First-principles data

Experiment gives Zn2SbN3 (alloy, P63mc) a band gap of 1.55 eV (film, 4.25 K, near-band-edge photoluminescence). With QSGW, we obtain for Zn2SbN3 in Imm2 an Eg^dir (QSGW) of 1.73 eV.

With the study of adsorption in HSE06+D4 (starting from r²SCAN+rVV10's structures), we obtain for the (0 0 1) surface plane of VO(PO4) in P4/n a CO adsorption energy (HSE06+D4) of -0.34 eV.